Computed values

Crystal & Space group & Case & Theory & Calculated smallest direct gap [eV] & experiment \\
\hline
orthorhombic KGaH$_{2}$ & Cmcm & - & hybrid DFT (HSE06) & 1.861 & - \\
trigonal ZrW$_{2}$O$_{8}$ & P$\bar{3}$m1 & 2D slab, 2L & rVV10 & 3.527 & bulk ZrW2O8 (P213): band gap = 4.0 eV \\
monoclinic V$_{2}$O$_{5}$ & C2/m & 2D slab, 1 monolayer & DFT (r2SCAN) & 2.549 & bulk V2O5 (Pmmn): smallest direct gap = 2.3 eV (powder, diffuse reflectance) \\
orthorhombic BaCaZnAs$_{2}$ (110) & Cmc2$_{1}$ & thickness t = 16.7 Å & hybrid DFT (HSE06) & 1.443 & - \\
orthorhombic TlPS$_{3}$ (110) & Immm & thickness t = 20.5 Å & optB88-vdW & 1.778 & - \\
Sr2CrN3 & P-1 & (001) surface, 12.1 Å film & HISS & 2.887 & - \\
hexagonal YSeF (11$\bar{2}$0) & P6$_{3}$/mmc & thickness t = 9.9 Å & r2SCAN+SOC & 2.575 & - \\
RbSrCl3 & Pnma & (001) surface, 15.2 Å film & hybrid DFT (HSE06) & 6.005 & - \\
tetragonal Zr$_{2}$Pt$_{2}$GaSb & I$\bar{4}$2d & - & HSEsol & 1.394 & - \\
tetragonal RbMgSb (100) & P4/nmm & thickness t = 21.8 Å & HSEsol+SOC & 1.408 & - \\
monoclinic NbSe$_{2}$I$_{2}$ & C2/m & 2D slab, 2L & r2SCAN+rVV10 & 1.361 & - \\
orthorhombic ordered Mg$_{0.5}$Zn$_{0.5}$S (010) & Pmc2$_{1}$ & thickness t = 20.3 Å & sX-LDA & 3.351 & - \\
monoclinic PtTeSe$_{4}$ & C2/m & 2D slab, 2L & HSE06+D3(BJ) & 0.637 & - \\
rhombohedral InSbSeTe$_{2}$ & R$\bar{3}$m & 2D slab, 2L & HSEsol & 1.037 & - \\
tetragonal ordered HgS$_{0.5}$Se$_{0.5}$ (110) & I$\bar{4}$2d & thickness t = 12.7 Å & r2SCAN+rVV10 & 0.602 & - \\
monoclinic ordered HfS$_{1.5}$Se$_{0.5}$ & Pm & - & HSE06+D3 & 1.737 & - \\